- Zr$_3$TiN [Pm$\bar{3}$m]: N12 (remark: without LO-TO splitting) top zone-centre optical mode 543 cm-1
- trigonal Te [P3$_1$21]: DFT (LDA) (remark: without LO-TO splitting) top zone-centre optical mode 126 cm-1 [expt.: highest zone-centre phonon 141 cm⁻¹ (Raman at room temperature)]
- PbCdSeTe [P-4m2]: DFT-PBEsol (remark: without LO-TO splitting) top zone-centre optical mode 159 cm-1
- C$_{10}$H$_8$N$_2$O$_2$Se [P$\bar{1}$]: SevenNet-l3i5+D3(BJ) (machine-learned potential) (remark: without LO-TO splitting) top zone-centre optical mode 3165 cm-1
- Al$_2$STe$_2$ [Imm2]: PET-OMat-S (machine-learned potential) (remark: without LO-TO splitting) top zone-centre optical mode 457 cm-1
- Rh$_7$Li [Fm$\bar{3}$m]: HSE12s (remark: without LO-TO splitting) top zone-centre optical mode 406 cm-1
- C$_{10}$H$_{10}$Cl$_4$N$_2$Pt [C2/m], P = 1 GPa: rVV10 (remark: without LO-TO splitting) top zone-centre optical mode 3160 cm-1
- C$_{20}$H$_{14}$N$_2$S$_6$ [P2$_1$/c], P = 1.5 GPa: rVV10 (remark: without LO-TO splitting) top zone-centre optical mode 3120 cm-1
- HgHfN$_2$ [P3m1]: vdW-DF-C09 (remark: without LO-TO splitting) top zone-centre optical mode 658 cm-1
- Sr$_2$Rh$_2$Ni [Immm]: PET-OMat-S (machine-learned potential) (remark: without LO-TO splitting) top zone-centre optical mode 206 cm-1
- LaLu$_5$Ru$_4$Ni$_2$ [I4/mmm]: PET-OMat-S (machine-learned potential) (remark: without LO-TO splitting) top zone-centre optical mode 167 cm-1
- K$_3$VTe$_4$ [I$\bar{4}$3m]: DFT (LDA) (remark: without LO-TO splitting) top zone-centre optical mode 301 cm-1
- KAu$_3$S$_2$ [R$\bar{3}$m]: MACE-MPA-0 (machine-learned potential) (remark: without LO-TO splitting) top zone-centre optical mode 197 cm-1
- CdZn$_4$O$_5$ [I4/mmm]: SevenNet-0 (machine-learned potential) (remark: without LO-TO splitting) top zone-centre optical mode 495 cm-1
- Pt$_2$Al [P6$_3$/mmc]: PET-OMat-S (machine-learned potential) (remark: without LO-TO splitting) top zone-centre optical mode 311 cm-1
- BeNa$_2$GeO$_4$ [I$\bar{4}$]: SevenNet-0 (machine-learned potential) (remark: without LO-TO splitting) top zone-centre optical mode 759 cm-1
- MgHg$_2$Be$_2$Te$_5$ [I$\bar{4}$m2]: PET-OMat-S (machine-learned potential) (remark: without LO-TO splitting) top zone-centre optical mode 448 cm-1
- Hf$_2$SeS [P$\bar{3}$m1]: MACE-MPA-0 (machine-learned potential) (remark: without LO-TO splitting) top zone-centre optical mode 294 cm-1
- Al$_{13}$C$_2$ [R$\bar{3}$m]: PET-MAD-S 1.6 (machine-learned potential) (remark: without LO-TO splitting) top zone-centre optical mode 821 cm-1
- Y$_4$BiSb$_3$ [Cmmm]: MACE-MPA-0 (machine-learned potential) (remark: without LO-TO splitting) top zone-centre optical mode 166 cm-1
- C$_{22}$H$_{15}$I$_2$O$_6$P [P1]: rVV10 (remark: without LO-TO splitting) top zone-centre optical mode 3168 cm-1
- Pt$_4$Ag$_3$Sn [I4/mmm]: MACE-MPA-0 (machine-learned potential) (remark: without LO-TO splitting) top zone-centre optical mode 168 cm-1
- IrCo2PtSi4 [Pmmm]: PET-OMat-S (machine-learned potential) (remark: without LO-TO splitting) top zone-centre optical mode 348 cm-1
- Ca$_4$MgIn$_3$ [R$\bar{3}$m]: DFT-PBEsol (remark: without LO-TO splitting) top zone-centre optical mode 205 cm-1